GeOS in No. 24 by r2SCAN -> mean atomic volume 20.1 Å3/atom
Ga₄SiS₄ in No. 82 by HSE06 -> mean atomic volume 22.3 Å3/atom
wurtzite GaAs in P63mc by r2SCAN+rVV10 -> mean atomic volume 22.5 Å3/atom; vs lab value: GaAs (F-43m): volume = 22.59 Å³/atom (diffraction)
2H-MoSe₂ in No. 194 by r2SCAN+rVV10 -> mean atomic volume 20.9 Å3/atom
Cs₄TeI₂ in No. 65 by r2SCAN+rVV10 -> mean atomic volume 66.6 Å3/atom
Ni₂Si in No. 189 by r2SCAN -> mean atomic volume 10.7 Å3/atom; vs lab value: Ni2Si (P63/mmc): volume = 10.22 Å³/atom (diffraction)
L12 CoPt₃ by r2SCAN -> mean atomic volume 14.5 Å3/atom; vs lab value: volume = 14.06 Å³/atom (diffraction)
Pb₃BiNiNb₃O₁₃ in No. 9 by r2SCAN -> mean atomic volume 14.1 Å3/atom
Ti₃Ta₂V₄WO₂₀ in No. 8 by r2SCAN+U -> mean atomic volume 12.4 Å3/atom
CaBC₅ in No. 38 by PBEsol -> mean atomic volume 10.7 Å3/atom
Hf₃ZrO in No. 156 by PBEsol -> mean atomic volume 18.0 Å3/atom
Bi₂ZnTiO₆ in No. 146 by HSE06 -> mean atomic volume 12.9 Å3/atom
Mg2Ga2(CN2)5 in P-1 by r2SCANh -> mean atomic volume 11.1 Å3/atom
NiAs-type VTe in No. 194 by r2SCAN -> mean atomic volume 23.1 Å3/atom; vs lab value: volume = 20.61 Å³/atom (diffraction)
LiAuAl₂ in No. 216 by r2SCAN -> mean atomic volume 15.3 Å3/atom
TiVOs₆B₁₆ in No. 187 by r2SCAN -> mean atomic volume 8.9 Å3/atom
Cu₃Au₃Ta₂Te₈ in No. 160 by r2SCAN -> mean atomic volume 28.7 Å3/atom
Zn3Si2P4Te in C2 by r2SCANh -> mean atomic volume 20.4 Å3/atom
Sc₃MgRu₄ in No. 229 by r2SCAN -> mean atomic volume 15.9 Å3/atom
BeP₂ in No. 33 by r2SCAN -> mean atomic volume 16.4 Å3/atom
4H-BaRuO₃ in No. 194 by r2SCAN -> mean atomic volume 13.7 Å3/atom; vs lab value: BaRuO3 (R-3m): volume = 13.78 Å³/atom (diffraction)
SrBi₂Se₄ in No. 166 by r2SCAN+rVV10 -> mean atomic volume 29.5 Å3/atom
TlSbO₂ in No. 82 by r2SCAN -> mean atomic volume 19.9 Å3/atom
La₃Cu₂O₄Se₂ in No. 139 by r2SCAN -> mean atomic volume 18.3 Å3/atom